Simulation summary

- AgInOS in #156: MACE-MPA-0 (machine-learned potential) volume 20.4 Å³ per atom
- KGeAsBr₂ in P6̄m2, at a pressure of 1.5 GPa: PET-MAD-S 1.6 (machine-learned potential) volume 29.9 Å³ per atom
- Hf2Zr5N7 in C2/m, -1.2% biaxial strain in the (010) plane: DFT (PBEsol) volume 11.5 Å³ per atom
- rock-salt HLi: PET-MAD-S 1.6+D3(BJ) (machine-learned potential) volume 7.6 Å³ per atom [lab value: volume 8.45 Å³/atom (diffraction)]
- Nb3MoSe6Te2 in Pm: rev-vdW-DF2 volume 22.9 Å³ per atom
- BaMnSb$_{2}$ in #139: DFT (PBEsol) volume 28.8 Å³ per atom [lab value: volume 31.22 Å³/atom (diffraction)]
- Co$_{3}$FeNi$_{3}$Pt in #25: EAM (force field) volume 11.3 Å³ per atom
- HgMnS$_{2}$ in #156: MACE-MPA-0 (machine-learned potential) volume 24.8 Å³ per atom
- ordered MgMnSe$_{0.5}$Te$_{1.5}$ in #156: SevenNet-l3i5 (machine-learned potential) (remark: not the ground state) volume 24.8 Å³ per atom
- HgPb$_{4}$Se$_{6}$Sn in #164: SevenNet-l3i5 (machine-learned potential) volume 28.7 Å³ per atom
- ordered Ba$_{0.5}$Sr$_{0.5}$Cd$_{2}$As$_{2}$ in #164, 2 GPa: DFT (r2SCAN) volume 25.9 Å³ per atom
- perovskite-type NbO$_{3}$Rb in #38, +2.4% strain applied along the [001] axis: rev-vdW-DF2 volume 14.3 Å³ per atom [lab value: unstrained NbO3Rb (Amm2): volume 13.63 Å³/atom (300 K, diffraction)]
- BrKNi$_{2}$P in #107, 4 GPa: DFT (PBE) volume 18.9 Å³ per atom
- ordered ZnS$_{0.75}$Se$_{0.25}$ in #6: DFT (LDA) volume 19.3 Å³ per atom
- ClFK$_{2}$O$_{4}$S$_{2}$ in #6, -2% strain applied along the [100] axis: DFT (LDA) (remark: doubtful: it relaxed to a cell whose proportions differ from the given one's by over 8%) volume 16.6 Å³ per atom
- ordered Ta$_{0.5}$Nb$_{0.5}$Co$_{2}$ in #216: DFT (PBEsol) volume 12.2 Å³ per atom
- BN$_{2}$Sc in #12: DFT (LDA) volume 8.9 Å³ per atom
- Ag$_{2}$BrF in #123: DFT (PBEsol) volume 19.0 Å³ per atom
- ilmenite-type O$_{3}$SiZn in #148, +0.75% strain applied along the [1-100] axis: MACE-MPA-0 (machine-learned potential) volume 9.4 Å³ per atom [lab value: unstrained O3SiZn (C2/c): volume 11.05 Å³/atom (diffraction)]
- MgO$_{2}$Pt in #166, +1% strain applied along the [11-20] axis: SevenNet-0 (machine-learned potential) volume 11.8 Å³ per atom
- Co$_{7}$Fe$_{2}$Mn in #156: PET-OMat-S (machine-learned potential) volume 10.7 Å³ per atom
- Ga5AlN6 in P31m, -2% uniaxial strain along [11-20]: DFT (PBE) volume 11.4 Å³ per atom
- HfWN in P31m, +2.4% biaxial strain in the (11-20) plane: SevenNet-0 (machine-learned potential) volume 14.1 Å³ per atom
- Nb2WMoS8 in Pmm2, +1% biaxial strain in the (010) plane: r²SCAN+rVV10 volume 18.8 Å³ per atom